Formula & Space group & System & measured & Method & Remark & Result \\
\hline
Laves phase CsBi$_{2}$ & - & - & - & r²SCAN+D3 & - & mean atomic volume 38 Å³/atom \\
MnGeP2 & I-42d & - & - & HSEsol & - & lattice constant a 5.591 angstrom; lattice constant c 10.521 angstrom \\
wurtzite gallium mononitride & P6$_{3}$mc & at the r2SCAN geometry & refractive index = 2.4 (wurtzite, at 555 nm, 300 K) & r²SCAN with independent particles and HSE06's gap, at 589 nm & - & refr. index 2.29; Δn 0.0300 \\
K$_{3}$Ta$_{2}$AsS$_{11}$ & Cc & - & optical gap = 2.21 eV (powder, electronic absorption spectroscopy) & HSE06+D3 & - & calculated bandgap energy 2.7 eV \\
L21 Ni$_{2}$MnGa & - & - & formation enthalpy = -119 kJ/mol, or -0.309 eV per atom (give or take 0.04, by high-temperature direct reaction calorimetry) & AM05 & - & formation energy from the elements -0.3 eV atom⁻¹ \\
Ga$_{4}$SnSe$_{7}$ & Pc & - & band gap = 2.55 eV & PBE0 & - & calculated bandgap energy 3.2 eV \\
Cu$_{3}$CdTi$_{4}$O$_{12}$ & Im$\bar{3}$ & - & a = 7.384 Å (ceramic) & HSE06 & - & lattice constant a 7.372 angstrom \\
CdI2-type TiCl2 & P-3m1 & - & - & revPBE & in its own antiferromagnetic order & magnetic moment per atom 0.0 Bohr magnetons per atom \\
hcp rhenium & - & - & a = 2.76, c = 4.458 Å (powder X-ray diffraction) & RPBE & - & lattice constant a 2.784 angstrom; lattice constant c 4.501 angstrom \\
BaGa2Ge2O8 & P21/c & - & static permittivity = 7 (P21/a, ceramic, at ~13 GHz, 98% dense) & PBEsol & - & static k value 8 \\
AlVTe$_{2}$O$_{8}$ & P2$_{1}$/c & - & volume = 13.05 Å³/atom (298 K, diffraction) & SCAN & - & mean atomic volume 13 Å³/atom \\
iron(II) orthosilicate & Pnma & - & ordered moment = 3.88 μB (fayalite, for Fe, 10 K, M1 site, canted, neutron diffraction) & r²SCAN+rVV10 & - & spin contribution to the Fe magnetic moment 3.41 μB \\
Th2S3 & Pnma & - & volume = 23.61 Å³/atom (diffraction) & r²SCAN+D4 & - & mean atomic volume 23 Å³/atom \\
MgCu2-type YFe$_{2}$ & - & - & saturation moment per atom = 0.9667 μB (4.2 K, saturation magnetization) & PBE & - & magnetic moment per atom 1.0 Bohr magnetons per atom \\
Li2B4O7 & I41cd & - & formation enthalpy = -3374.4 kJ/mol (tetragonal, 298 K) & rev-vdW-DF2 & - & formation energy from the elements -2.5 eV atom⁻¹ \\
hP12-tungsten diboride & - & - & volume = 8.91 Å³/atom (diffraction) & r²SCAN0 & - & mean atomic volume 9 Å³/atom \\
CaNb2O6 & Pbcn & on the r2SCAN structure & - & HISS & - & calculated lowest direct bandgap 6.21 eV \\
tugarinovite (molybdenum(IV) oxide) & - & - & volume = 10.83 Å³/atom (diffraction) & LAK & - & mean atomic volume 11 Å³/atom \\
chalcopyrite lithium gallium ditelluride & I$\bar{4}$2d & - & - & PBEsol & - & mean atomic volume 29 Å³/atom \\
Na2MoO4 & Fd-3m & - & refractive index = 1.714 & HSE06 & of the electrons alone, at long wavelengths & refr. index 1.64; Δn 0.000 \\
beta-NbPt$_{3}$ & - & - & - & revPBE+D3 & - & formation energy from the elements -0.7 eV atom⁻¹ \\
potassium vanadium trioxide & Pbcm & - & - & HSEsol & - & high-frequency dielectric constant ε$_{∞}$ 3.00 \\
lanthanum copper oxyselenide & P4/nmm & - & a = 4.067, c = 8.797 Å (powder, X-ray diffraction) & rVV10 & - & lattice constant a 4.106 angstrom; lattice constant c 8.893 angstrom \\
fcc platinum & - & - & - & rVV10 & - & magnetic moment per atom 0.0 Bohr magnetons per atom \\